Computed values

According to r²SCAN, Zr2BeAl3 in R-3m, rhombohedral has a volume of 16.6 Å³ per atom.
According to HSE, ScAsS3 in Pnma, orthorhombic has a theoretical least direct gap of 1.49 eV, a theoretical band gap with spin-orbit coupling of 1.49 eV, a density of 2.98 g/cm³ and an energy above competing phases of 51 meV/atom.
As measured, GeSe (orthorhombic layered, Pnma) has an ionisation energy of 5.12 eV ((100) face, UPS). At the r2SCAN+D4 level, the GeSe (100) surface in Pca2_1, orthorhombic shows an ionization energy of 4.99 eV.
According to r²SCAN, the MgScTa2N4 (10-10) surface in P-3m1, trigonal has a surface energy of 2.06 J/m².